| Formula | Symmetry | Case | Method | Result | experiment |
|---|---|---|---|---|---|
| (11-20) TiBaO$_3$ surface | P6$_3$/mmc, #194 | - | DFT (r2SCAN) | γ$_{surf}$ 0.9 J m-2 | - |
| Er6Cu2Al | Immm | (101) surface | DFT (r2SCAN) | γ$_{surf}$ 1.2 J m-2 | - |
| GeNb$_2$Te$_4$ | P2$_1$/c, #14 | - | the study of doping limits (r²SCAN+rVV10, against HSE06's band edges) | E$_{CBM}$ − E$_{pin}$ for n-type doping -0.69 eV | - |
| Zr$_3$Ca$_2$Ge$_4$ | P4$_1$2$_1$2, #92 | - | DFT (PBEsol) | magnetic moment per atom 0.0 μB/atom | - |
| YB3O6 | P-1 | - | r²SCAN+rVV10 | bulk modulus K 121 GPa | - |
| In$_{14}$MnGeTe$_8$Se$_{16}$ | P1, #1 | - | r²SCAN+rVV10 | bulk modulus K 18 GPa | - |
| gamma2-Al$_8$Mn$_5$ | - | - | DFT (r2SCAN) | computed band gap 0.0 eV | - |
| Ni$_{15}$Mg$_8$CuO$_{24}$ | Cmm2, #35 | - | r²SCAN+U | volume per atom 9 Å^3/atom | - |
| NbTe2 | R-3c | - | rev-vdW-DF2 | volume per atom 28 Å^3/atom | NbTe2 (C2/m): volume 26.20 Å³/atom (diffraction) |
| (0001) ZrSm$_5$N$_6$ surface | P6$_3$/mmc, #194 | - | DFT (r2SCAN) | vacuum work function 3.5 eV | - |
| CsCl-type MgRh | Pm-3m | - | DFT (r2SCAN) | density 7.16 g cm⁻³; cohesive energy (E$_{coh}$) 4.04 eV per atom; total density of states (TDOS) at E$_F$ 0.449 per eV per atom | - |
| VHf$_{15}$Mg$_{15}$NaB$_{64}$ | P6/mmm, #191 | - | DFT (r2SCAN) | ΔE$_f$ -0.6 eV per atom | - |
| YK$_3$H$_6$ | P2$_1$/c, #14 | - | r²SCAN+U, at the ground state's structure | Ce(III) 5d level depth below E$_C$ (est.) 0.87 eV | - |
| AlAuCu$_3$ | P2$_1$3, #198 | - | DFT (r2SCAN) | magnetic moment per atom 0.0 μB/atom | - |
| Co2Fe2O3N | Cmm2 | - | DFT (r2SCAN) | magnetic moment per atom 0.0 μB/atom | - |
| CuBiOS | P4/nmm, #129 | - | DFT (r2SCAN) | density 8.29 g cm⁻³; energy relative to competing phases -27 meV per atom; cohesive energy (E$_{coh}$) 3.76 eV per atom | - |
| Hf$_5$Sc$_3$YGe$_8$Se$_{24}$ | Cm, #8 | - | r²SCAN+D4 | computed minimum direct band gap 0.43 eV | - |
| PbLi$_2$TeO$_6$ | R-3, #148 | - | r²SCAN+rVV10 | volume per atom 11 Å^3/atom | - |
| Bi$_2$O$_3$ | P2/c, #13 | - | r²SCAN+D4 | magnetic moment per atom 0.0 μB/atom | - |
| (001) Pt$_3$W surface | Pmmn, #59 | - | DFT (r2SCAN) | vacuum work function 5.3 eV | - |
| CsHf5Zr4N10 | R-3m | - | DFT (r2SCAN) | ΔE$_f$ -1.8 eV per atom | - |
| (0001) Na$_2$HfB$_2$O$_6$ surface | R-3, #148 | - | r²SCAN+rVV10 | ionisation potential from a semi-local functional 4.85 eV; semi-local DFT electron affinity (EA) -0.65 eV | - |
| ScCu4Zn | F-43m | - | DFT (r2SCAN) | modulus of elasticity in shear 57 GPa; elastic modulus 150 GPa | - |
| Fe$_6$Ba$_4$O$_{12}$Se | I-43m, #217 | - | r²SCAN+U+rVV10 | bulk modulus K 68 GPa | - |
| Al$_4$Co$_5$Si | P4/mmm, #123 | - | DFT (r2SCAN) | density 6.44 g cm⁻³; energy relative to competing phases 15 meV per atom; cohesive energy (E$_{coh}$) 4.78 eV per atom; total density of states (TDOS) at E$_F$ 0.31 per eV per atom | - |
| Mg8Ni5O16 | Pmmm | - | hybrid DFT (HSE06) | volume per atom 10 Å^3/atom | - |
| FeCoAlB | F-43m | - | DFT (r2SCAN) | volume per atom 9 Å^3/atom | - |
| SrIr2Si2 | I4/mmm | - | DFT (r2SCAN) | density 9.84 g cm⁻³; energy relative to competing phases -122 meV per atom; cohesive energy (E$_{coh}$) 6.03 eV per atom; total density of states (TDOS) at E$_F$ 0.24 per eV per atom | - |
| gamma-CdO$_2$H$_2$ | - | - | derived from HSE06, and from the study of self-trapping (r²SCAN, with the carrier's self-interaction removed) | computed band gap E$_g$ less the depth of the STH state 2.44 eV | - |
| Ag2Cd2InV3O12 | Cc | - | DFT (r2SCAN) | modulus of elasticity in shear 25 GPa; elastic modulus 70 GPa | - |
| ThSiPO$_2$N$_3$ | P2$_1$/c, #14 | - | DFT (r2SCAN) | modulus of elasticity in shear 88 GPa; elastic modulus 225 GPa | - |
| LuSbSe3 | C2/c | - | r²SCAN+rVV10 | ΔE$_f$ -1.2 eV per atom | - |